DFT results

antifluorite Na2S (space group Fm-3m); revTPSS; calculated E_g: 2.63 eV
cubic rubidium borohydride (space group No. 216); optB88-vdW; calculated E_g: 5.96 eV
scheelite-type barium molybdate, r²SCAN-relaxed geometry; G₀W₀@HSE06; calculated E_g: 6.96 eV; vs lab value: optical gap = 4.5 eV (scheelite, powder, ball-milled 5 h at 500 rpm, crystallite size 24 nm, UV-Vis absorption)
rock-salt SmS (space group Fm-3m), 4f electrons in the valence; r²SCAN0; calculated E_g: 0.89 eV; vs lab value: band gap = 0.2 eV
Yb-211 (CuYb2BaO5); HSE06; calculated E_g: 3.19 eV
SrHfO3 (strontium hafnate) (space group No. 62); r²SCAN; calculated E_g: 4.77 eV; vs lab value: SrHfO3 (Pnma): band gap = 6.1 eV (film, spectroscopic ellipsometry)
ZnSeO3 (zinc selenite) (space group No. 61); HSE06; calculated E_g: 5.76 eV
defect chalcopyrite HgIn2Te4 (space group I-4); vdW-DF2; calculated E_g: 0.18 eV; vs lab value: band gap = 0.86 eV (defect chalcopyrite (uncertain), 298 K)
tetragonal Pb2CsBr5, using the r2SCAN-rVV10 relaxed structure; r²SCANh; calculated E_g: 3.98 eV; vs lab value: optical gap = 3.8 eV (powder, diffuse reflectance onset)
wolframite-type MgMoO4 (space group P2/c); BLYP; calculated E_g: 2.44 eV; vs lab value: MgMoO4 (C2/m): optical gap = 4.97 eV (the energy at which the edge's Urbach tails converge, from 100 to 500 K, by optical absorption, on a single crystal)
Ca12Al14O33 (C12A7) (space group No. 82); RPBE; calculated E_g: 2.11 eV; vs lab value: Ca12Al14O33 (I-43d): band gap = 6.5 eV (undoped insulator, to cage conduction band)
Mo3Ni2O8 (space group No. 186), geometry: r2SCAN+U; CAM-B3LYP; calculated E_g: 5.92 eV; vs lab value: band gap = 1.7 eV (polar hexagonal A2Mo3O8 (kamiokite type), single crystal, optical transmittance)
marcasite-type ruthenium diarsenide (space group No. 58), r²SCAN-relaxed geometry; PBEsol with ACBN0's U's; calculated E_g: 0.48 eV; vs lab value: optical gap = 0.8 eV (300 K, direct, approximate)
NaLuS2 (sodium lutetium sulfide) (space group No. 166), r²SCAN-relaxed geometry; G₀W₀@PBE; calculated E_g: 3.74 eV
RbBO2 (space group R-3c); HSEsol; calculated E_g: 5.66 eV
stephanite (Ag5SbS4); r²SCANh; calculated E_g: 1.59 eV; vs lab value: band gap = 1.6 eV (stephanite)